Crystal & Symmetry & Case & Functional & Result & lab value \\
\hline
NaAg4F5 (sodium silver fluoride) & I4/m & - & HSE & calculated band gap 1.80 eV & - \\
MgSn2O5 (magnesium tin oxide) & C2/c & - & r²SCAN & mass per unit volume 5.96 g/cm^3; decomposition energy (negative if stable) 57 meV/atom; cohesive energy of the solid 4.90 eV/atom & - \\
orthorhombic barium silicide & Pnma & - & HSE & calculated minimum direct energy gap 1.41 eV & BaSi2 (Pnma): smallest direct gap 1.39 eV (film, 500 nm, 295 K, direct absorption edge from photocurrent spectrum) \\
calcium molybdenum oxide & F-43m & - & r²SCAN & mass per unit volume 1.71 g/cm^3; decomposition energy (negative if stable) 183 meV/atom; cohesive energy of the solid 5.75 eV/atom & CaMoO4 (powellite, I41/a): density 4.23 g/cm³ (specific gravity of mineral) \\
Os-Ga compound OsGa2 & Fddd & start: r²SCAN & G0W0@r2SCAN & G0W0-corrected r2SCAN minimum direct band gap 1.24 eV; difference between the direct and fundamental band gaps (G0W0 from r2SCAN) 0.23 eV & - \\
BiCu3S4 (bismuth copper sulfide) & Pmn2_1 & (210) surface plane & r²SCAN & work function Φ 5.16 eV & - \\
Ba2Ti6O13 & C2/m & - & r²SCAN & magnetic moment 0.00 μB per atom & - \\
NaMn3Te6 & P-3m1 & - & r2SCAN+rVV10 & magnetic moment 1.03 μB per atom & - \\